Calculated properties

We ran Boltzmann equation in PET-MAD, on a structure that the potential relaxed and DFT didn't on O4Tl2Zn3 in #15 (temperature: 300) and found that its relative weight of the Wigner coherence term in κ_lat at 300 K (BTE with an ML interatomic potential) is 45.58 %, its four-phonon scattering fraction for heat-carrying phonons at 300 K (BTE, MLIP) is 18.2 %, its thermal-conductivity-weighted median phonon mean free path at 300 K from the BTE with a machine-learning interatomic potential is 1.2 nm, its κL along a at 300 K (MLIP, BTE) is 0.71 W m⁻¹ K⁻¹, its κL along b at 300 K (BTE, MLIP) is 0.61 W m⁻¹ K⁻¹ and its lattice thermal conductivity along the c axis at 300 K (BTE, MLIP) is 0.95 W m⁻¹ K⁻¹.
When GeSnTe5Zn3 in #160 is calculated with r2SCAN+rVV10, the magnetic moment is 0.00 Bohr magnetons per atom.
We ran r²SCAN on Al4CuSiW2 in #115 and found that its formation energy from the elements is -0.10 eV atom⁻¹.
When Gd5O12Sc3 in #1 is calculated with r²SCAN, the formation energy from the elements is -3.76 eV atom⁻¹.
When Ag4MgZn3 in #229 is calculated with r²SCAN, the r.m.s. velocity on the Fermi surface is 14.17 10⁵ m/s.
We ran linear response in r2SCAN on NiAl2 in Fm-3m and found that its electron-phonon coupling constant is 0.33.
We ran r²SCAN on Al2BaGa2 in #139 and found that its volume is 22.4 Å3/atom.
We ran G₀W₀@r2SCAN on alpha-NiS in #194 (start: r²SCAN) and found that its QP gap Eg from r2SCAN-based G0W0 is 1.23 eV, its minimum spin-conserving direct band gap (r2SCAN+G0W0) is 1.46 eV, its exchange splitting of the conduction band minimum from G0W0 on top of r2SCAN is 0.00 eV and its spin splitting ΔE_VBM (G₀W₀/r²SCAN) is 0.00 eV. In the lab, NiS (P63/mmc) shows a band gap of 0.15 eV (hexagonal NiAs-type, low-temperature phase, single crystal, optical reflectivity).